We ran r2SCAN meta-GGA on NiOsAs₄ (#10) and found that its formation energy is -0.23 eV per atom.

When tetragonal double perovskite strontium zinc tungstate is calculated with r2SCAN meta-GGA, the volume is 12.5 Å³ per atom. In experiments on Sr2ZnWO6 (Fm-3m), the volume is 12.59 Å³/atom (diffraction).

We ran r²SCAN+rVV10 on MnFePt2 (P4/mmm) and found that its formation energy is -0.50 eV per atom.

When cadmium orthoarsenate (#166) is calculated with r2SCAN meta-GGA, the bulk modulus is 123 GPa.

We ran r²SCAN+rVV10 on Sr₂Pb (#62) and found that its shear modulus is 16 GPa and its Young's modulus is 39 GPa.

We ran r2SCAN meta-GGA on NaAlSiO₄ (#29) and found that its volume is 13.1 Å³ per atom. As measured, NaAlSiO4 (Pca21) has a volume of 13.26 Å³/atom (diffraction).

When iron tetrapolyvanadate (#12) is calculated with r²SCAN+U, the formation energy is -1.98 eV per atom.

We ran r²SCAN+rVV10 on Cs₂TlTaS₄ (#39) and found that its volume is 33.1 Å³ per atom.

When ScAg₃ (#221) (without spin polarization) is calculated with r2SCAN meta-GGA, the volume is 18.6 Å³ per atom.

We ran r2SCAN meta-GGA on NiTi2S4 (Pm) and found that its calculated band gap is 0.00 eV.

We ran r2SCAN meta-GGA on Gd2ThSi6 (P6/mmm) and found that its bulk modulus is 97 GPa.

We ran r²SCAN+rVV10 on KZnP (#187) and found that its formation energy is -0.57 eV per atom.

When Sc3In3Sn4 (Cmmm) is calculated with r2SCAN meta-GGA, the bulk modulus is 66 GPa.

We ran r²SCAN+rVV10 on Na2SrBi2O5 (C2) and found that its formation energy is -1.79 eV per atom.

When LuAuBi (#62) is calculated with r2SCAN meta-GGA, the density is 12.88 g/cm³, the energy above competing phases is 168 meV/atom, the cohesive energy is 3.94 eV/atom and the states at Fermi level is 0.34 per eV per atom.

When Fe₂₃B₃C₃ (#160) is calculated with r2SCAN meta-GGA, the volume is 10.3 Å³ per atom.